First-principles data

According to LAK, the cadmium selenide CdSe (Fm-3m, No. 225) has an E − E_ZB of 170.2 meV per atom.
At the non-SCC DFTB (tight binding) level, α-cristobalite SiO2 (P41212) (+1% biaxial strain in the (110) plane) shows a strain energy per atom of 0.356 meV per atom and an avg. in-plane stress (+ = tension) of 0.426 GPa.
According to rev-vdW-DF2, the platinum palladium telluride PtPdTe4 (P2/m, No. 10) has a V/N of 24.9 A^3/atom.
At the LDA level, rock-salt SnTe (Fm-3m) shows a V/N of 30.5 A^3/atom. Experimentally, it has a volume of 31.45 Å³/atom (diffraction).
At the PBEsol level, the Mn-Fe-Ni compound MnFeNi6 (Fm-3m, No. 225) (-1.5% biaxial strain in the (001) plane) shows an electronic DOS in a window of about ±0.2 eV centered on the Fermi energy of 0.804 states/eV per atom, a spin polarization near the Fermi level of -29.54 %, a largest local spin magnetic moment μ_spin of 3.129 Bohr magnetons, a strain energy per atom of 4.770 meV per atom and an avg. in-plane stress (+ = tension) of -4.660 GPa.
At the MACE-MPA-0 (machine-learned potential) level, the magnesium cadmium zinc sulfide Mg2CdZnS4 (Cm, No. 8) shows an E_f of -1.07 eV atom⁻¹.
According to PBE, the gold aluminum selenide AuAlSe2 (P3m1, No. 156) (remark: doubtful) has a cell length c of 6.917 Å.
According to PBE, the V-W compound VW (Cmmm, No. 65) (-3% biaxial strain in the (001) plane) has a unit-cell edge length a of 3.005 Å, a b of 4.317 Å, a cell length c of 4.443 Å, a crystallographic density D_x of 13.53 g/cc, an average nearest-neighbor distance of 2.630 Å and a min. W–1NN distance of 2.630 Å.
According to r2SCAN, CrV4TaO12 (Cmmm) has an electronic DOS in a window of about ±0.4 eV centered on the Fermi energy of 0.330 states/eV per atom, a spin polarization near the Fermi level of 99.93 % and a largest local spin magnetic moment μ_spin of 2.789 Bohr magnetons.
According to revPBE, SnTiCaBaO6 (I-4, No. 82) (remark: doubtful) has a harmonic mean of the directional hole effective masses of 1.532 m_e.
At the PET-OMAD-S+D3(BJ) (machine-learned potential) level, a 2D slab of PtPdSe2S2 (+1.5% uniaxial strain along a shortest lattice vector) (remark: without LO-TO splitting) shows a maximum zone-center phonon frequency (no LO-TO splitting) of 425 cm-1.
At the PBEsol level, the scandium tantalum nitride ScTaN2 (P6_3/mmc, No. 194) (+0.75% shear strain between [11-20] and [0001]) shows an electronic DOS in a window of about ±0.2 eV centered on the Fermi energy of 0.018 states/eV per atom, a strain energy per atom of 0.399 meV per atom and a shear stress τ of 1.582 GPa.
According to PBEsol, PbSi5N8 (F-43m, No. 216) has a static dielectric constant κ of 14.7.
At the LDA level, Sn2GeSi2 (R3m, No. 160) (-2% biaxial strain in the (0001) plane) shows a V/N of 24.3 A^3/atom.
At the r2SCAN level, the indium gallium aluminum nitride InGa2Al3N6 (P3m1, No. 156) shows a wavenumber of the lowest-lying optical phonon at the Brillouin zone centre (negative if imaginary) of 69.99 cm-1, a relative permittivity ε_r (electronic contribution, averaged over directions) of 5.068 and a long-wavelength index of refraction (isotropic average) of 2.251.
According to HSE06@PBE, 19H-SiC (P3m1) has a calculated minimum direct energy gap of 4.162 eV. Measurements on SiC (3C, F-43m) find a smallest direct gap of 6.0 eV (298 K).